crystal	symmetry	case	measured	theory	E_vac − EF [eV]
manganese zinc carbide (Mn4ZnC2)	Pnma, No. 62	(001) facet	-	r²SCAN	3.95
LaNiZn intermetallic	C2/m, No. 12	(100) facet, no spin	-	r²SCAN	2.95
Hf5Ru8In5 intermetallic	I4/m, No. 87	(110) facet	-	r²SCAN	3.83
niobium nickel silicide (NbNiSi)	Pnma, No. 62	(013) facet, no spin	-	r²SCAN	4.39
SrNi2In3 intermetallic	P6/mmm, No. 191	(20-21) facet, no spin	-	r²SCAN	3.93
Fe9Ga	P4/m	(431) surface	-	r²SCAN	4.11
Cu2SeS	I-42d	(001) surface	-	PBEsol	5.58
cesium carbide (CsC9)	P6/mmm, No. 191	(0001) facet	-	r²SCAN	3.39
CaSn	Cmcm	(111) surface	-	PBEsol	3.69
(0001)-oriented tantalum(IV) sulfide surface	P63/mmc, No. 194	-	TaS2 (P63/mmc): work function = 5.6 eV	r²SCAN	6.08
sodium technetium oxide (NaTcO3)	P21/m, No. 11	(011) facet	-	r²SCAN	4.32
platinum gallium germanide (Pt2Ga3Ge)	Pn-3m, No. 224	(211) facet	-	r²SCAN	4.52
rubidium iridium platinum germanide (Rb2Ir2PtGe3)	Pmmn, No. 59	(001) facet	-	r²SCAN	1.39
strontium rhodium germanide (SrRhGe3)	Cmmm, No. 65	(001) facet	-	r²SCAN	2.41
TaWCoPb intermetallic	I4/mmm, No. 139	(001) facet	-	r²SCAN	4.42
(0001)-oriented Sc6Tl2Sb3Se6 surface	P-31m, No. 162	-	-	r²SCAN	3.73
Sc2Rh3Al9 intermetallic	C2/c, No. 15	(10-1) facet	-	r²SCAN	3.89
Nb3V intermetallic	Fm-3m, No. 225	(310) facet	-	r2SCAN+rVV10	3.80
molybdenum zinc phosphide (Mo6ZnP)	Pm-3, No. 200	(211) facet	-	r²SCAN	4.17
TaZnGa2	Cmmm	(001) surface	-	PBEsol	3.70
manganese aluminum silicide (MnAl2Si)	P63/mmc, No. 194	(0001) facet	-	r²SCAN	3.70
niobium sulfide (Nb3S4)	P63/m, No. 176	(11-20) facet	-	r2SCAN+rVV10	4.75
Mo2GaN	P63/mmc	(10-11) surface	-	PBEsol	4.65
V6TcRu intermetallic	I4/mmm, No. 139	(105) facet	-	r²SCAN	3.83
lutetium cobalt carbide (LuCoC2)	Amm2, No. 38	(100) facet, no spin	-	r²SCAN	2.28
RbCuAu4 intermetallic	Cmmm, No. 65	(131) facet	-	r²SCAN	3.60
Zr4Ni2In5	P2/m	(001) surface, no spin	-	r²SCAN	4.27
titanium gallium nitride (Ti8Ga5N4)	P-6m2, No. 187	(0001) facet	-	r²SCAN	4.20
NbNi4As2	P42/mnm	(201) surface, no spin	-	r²SCAN	4.67
(111)-oriented tungsten carbide surface	Pm-3m, No. 221	-	WC (P-6m2): work function = 4.3 eV	r²SCAN	5.23
RhIrO4	Cmmm	(010) surface	-	r²SCAN	6.21
ScTe3	P21/m	(001) surface	-	vdW-DF-cx	5.12